DFT results

1. TiO2 (P42/mnm), on the lattice of HfO2: DFT-PBEsol (remark: without LO-TO splitting) top optical phonon 612 cm-1; vs experiment: unstrained TiO2 (rutile, P42/mnm): highest zone-centre phonon = 826 cm⁻¹ (Raman-active B2g mode)
2. K2PdC2 (P-3m1): DFT-PBEsol (remark: without LO-TO splitting) top optical phonon 1828 cm-1; vs experiment: highest zone-centre phonon = 1850 cm⁻¹ (powder, Raman)
3. SrAlS2F (P4/mmm): PET-MAD-S 1.6 (machine-learned potential) (remark: without LO-TO splitting) top optical phonon 382 cm-1
4. WC-type MoN (P-6m2): PET-MAD-S 1.6 (machine-learned potential) (remark: without LO-TO splitting) top optical phonon 392 cm-1